At the LDA level, C2N4O4S3 (C2/c, No. 15) (at 1.5 GPa) shows a volume per atom of 12.8 A^3/atom. Experiment gives C2N4O4S3 (C2/c) at ambient pressure a volume of 15.61 Å³/atom (293 K, diffraction). According to HSE06, ordered Ga0.8Al0.2As0.6Sb0.4 (Imm2, No. 44) (biaxially strained by +0.75% in the (100) plane) has a volume per atom of 25.5 A^3/atom. According to MACE-MPA-0 (machine-learned potential), InAlB2Sb4 (I-42m) (remark: doubtful: it relaxed to a cell whose proportions differ from the given one's by over 8%) has a Hill-averaged shear modulus GH of 20.17 GPa, a Hill Young's modulus EH of 54.59 GPa, a second-order elastic constant C11 of 73.48 GPa, a second-order elastic constant C12 of 44.85 GPa, a second-order elastic constant C13 of 61.08 GPa and a second-order elastic constant C33 of 105.3 GPa. According to PBEsol, β-NaFeO2-type ZnGeN2 has a calculated energy gap of 1.84 eV. When it is measured, the band gap is 3.3 eV (orthorhombic). According to r2SCAN, PbSi3 (P-4m2, No. 115) has a volume per atom of 24.3 A^3/atom. At the EAM (force field) level, WPd2Pt (I4/mmm, No. 139) (biaxially strained by +4.5% in the (001) plane) shows an energy difference ΔE with respect to the unstrained lattice of 17.22 meV per atom and a mean biaxial stress (tension positive) of 2.894 GPa. According to SevenNet-0 (machine-learned potential), Mg2GeSe4 (Fd-3m, No. 227) has a lowest q = 0 optical phonon frequency ν_opt (minus sign if imaginary) of 63.69 1/cm. At the PBEsol level, Rb8AgAuBr6 (Immm, No. 71) (at the lattice parameters of Cs8AgAuBr6) shows an effective mass of electrons of 0.59 mₑ. At the HSE06 level, UCu2P2O10 (C2/m) shows a volume per atom of 13.3 A^3/atom. According to PBEsol, Ni2Pd8Ga (C2/m, No. 12) has a density of states within about 0.4 eV of the Fermi energy of 1.249 states/eV per atom, a spin polarisation of the electronic states near the Fermi level of -33.60 % and a maximum site-projected spin moment of 0.783 Bohr magnetons. At the r2SCAN level, Mg4Rh2IrAu (R-3m, No. 166) shows a density of states within about 0.2 eV of the Fermi energy of 0.362 states/eV per atom. At the PBEsol level, Ti4MoGa (P4/mcc, No. 124) shows a second-order elastic constant C33 of 206.2 GPa, a second-order elastic constant C44 of 48.63 GPa, a Voigt-Reuss-Hill Poisson ratio ν_VRH of 0.377, a vL (polycrystal) of 5.466 km s⁻¹, a shear sound speed (polycrystalline) of 2.426 km s⁻¹ and a Debye temperature (elastic) of 320.0 K.